Computed values

crystal; symmetry; system; theory; remark; V/N [Å3/atom]; experiment
orthorhombic La3LuCo4Sn2; Amm2; at 3 GPa; BEEF-vdW; doubtful; 21; -
tetragonal Sr4Au3Sb; I4/mmm; -; DFT (PBEsol); -; 28; -
orthorhombic Al5As4Sb; Imm2; under biaxial strain of +1.2% in the (001) plane; hybrid DFT (HSE06); -; 24; -
monoclinic germania; C2/m; uniaxial strain ∥ [001]: +0.5%; hybrid DFT (HSE06); -; 22; unstrained GeO2 (P42/mnm): volume 9.26 Å³/atom (diffraction)